Calculated properties

[HISS] monoclinic Al2S2Se (space group C2/m), two-dimensional structure, 2 layers: calculated minimum direct energy gap = 3.630 eV, reciprocal of the direction-averaged inverse hole effective mass = 0.395 m_0
[HSE] hexagonal Hf4BiAsP2 (11-20) (space group P-6m2), 3.7 Å film: calculated band gap = 0.00 eV
[r²SCAN] tetragonal CaMg4La5 (110) (space group P4/mmm), 5.6 Å film: work function φ = 3.26 eV
[HSE] cubic K2GeF6 (110) (space group Fm-3m), 8.7 Å film: calculated minimum direct energy gap = 8.463 eV
[SCAN+rVV10] tetragonal TiRh3In2 (space group P4/mmm), hafnium substitutional on titanium (Hf_{Ti}), 1 in 4 (remark: doubtful: it includes the strain energy of another functional's geometry): substitution energy E_sub = -0.12 eV
[B3PW91] CaAlTaO5 (space group C2/c), Hg substituting for Al, 1 in 4: calculated largest eigenvalue gap in the neighborhood of the Fermi level = 3.325 eV, calculated energy of the lowest unoccupied state relative to the highest occupied state = 1.309 eV, cell spin magnetic moment = 1 Bohr magnetons, largest local magnetic moment (spin contribution) = 0.305 Bohr magnetons
[r²SCAN+rVV10] trigonal TaPtSSe3 (space group P3m1), neutral missing selenium atom (v_{Se}) (site 3 of 3), 24-atom cell: DOS within ~0.4 eV of E_F = 0.385 states/eV per atom
[SevenNet-0 (machine-learned potential)] NaLiMn2Cl6 (space group R3): shear modulus (VRH average) = 9.41 GPa, Young's modulus (Voigt–Reuss–Hill average) = 24.61 GPa, ω_max(Γ) of the simulation cell = 235.7 cm^-1, energy of mixing ΔE_mix (reference states: NaMnCl3 and LiMnCl3, both in space group R-3) = 2.721 meV atom⁻¹, polycrystalline Poisson's ratio ν (Hill average) = 0.307, v_L (polycrystal) = 3.618 km s⁻¹
[r²SCAN+D3(BJ)] trigonal Nb3S4 (space group P-3m1), two-dimensional structure, 1 layer: formation energy from the elements = -1.29 eV per atom
[GGA-PBEsol] NaSr3Be3B3O9F4 (space group R3m): calculated largest eigenvalue gap in the neighborhood of the Fermi level = 4.884 eV, calculated energy of the lowest unoccupied state relative to the highest occupied state = 4.884 eV
[PET-OMat-S (machine-learned potential)] tetragonal Fe3GaAl2 (space group P4/mmm): shear modulus (VRH average) = 71.25 GPa, Young's modulus (Voigt–Reuss–Hill average) = 187.0 GPa, stiffness matrix element C11 = 209.1 GPa, stiffness matrix element C12 = 143.6 GPa, stiffness matrix element C13 = 145.1 GPa, stiffness matrix element C33 = 210.5 GPa
[HSE] monoclinic SrPb2Ti3O9 (space group Pm): calculated largest eigenvalue gap in the neighborhood of the Fermi level = 3.267 eV, calculated energy of the lowest unoccupied state relative to the highest occupied state = 3.267 eV
[DFT-LDA] tetragonal MgB2S4 (space group I4/m), neutral missing boron atom (v_{B}), 56-atom cell, from the pure elements (remark: doubtful: it includes the strain energy of another functional's geometry): E_form = 4.36 eV
[HSE] orthorhombic Ru5AuGa6 (001) (space group Immm), 19.1 Å film (remark: doubtful: it includes the strain energy of another functional's geometry): surface energy γ = 2.04 J/m^2
[HSE] beta-Li3TaO4 (space group C2/c), Ru substituting for Ta, 1 in 4: calculated largest eigenvalue gap in the neighborhood of the Fermi level = 3.149 eV, calculated energy of the lowest unoccupied state relative to the highest occupied state = 3.149 eV, cell spin magnetic moment = 3 Bohr magnetons [experiment: undoped Li3TaO4 (C2/c): smallest direct gap 4.85 eV (diffuse reflectance)]
[vdW-DF-cx] monoclinic La3Pt2Zn4 (space group C2/m), neutral missing zinc atom (v_{Zn}) (next to 1 Pt and 2 Zn), 27-atom cell: DOS within ~0.4 eV of E_F = 0.738 states/eV per atom
[SevenNet-l3i5 (machine-learned potential)] orthorhombic SrGaP (space group Pnma) (remark: without LO-TO splitting): highest-frequency Γ mode without LO–TO splitting = 267 cm^-1
[HSE] hexagonal Ti6ZnTe2 (10-10) (space group P-62m), 18.3 Å film: work function φ = 3.65 eV
[GGA-PBEsol] K2LiHgF6 (space group Fm-3m) (remark: doubtful): polycrystalline shear wave velocity = 1.751 km s⁻¹, θ_D^el = 241.0 K
[r²SCAN] SrSb2 (space group P21/m), (110) surface, 6.4 Å film: ⟨d_NN⟩ = 2.973 Å, slab thickness between the outermost nuclei = 5.119 Å, minimum interatomic distance = 2.781 Å
[r²SCAN+SOC] trigonal CaAu2AgAl2 (11-20) (space group P-3m1), 6.6 Å film: calculated band gap = 0.00 eV
[GGA-PBEsol] orthorhombic AgCu3 (space group Imma): compression modulus = 151 GPa
[r²SCAN] hexagonal MnCuGa (space group P63/mmc), silver substitutional on copper (Ag_{Cu}), 1 in 12: DOS within ~0.4 eV of E_F = 0.461 states/eV per atom, spin polarisation in the vicinity of the Fermi level = -41.51 %, cell spin magnetic moment = 41.36 Bohr magnetons, largest local magnetic moment (spin contribution) = 3.486 Bohr magnetons
[HSE] hexagonal Rh3Cu (11-20) (space group P-6m2), 6.7 Å film: calculated band gap = 0.00 eV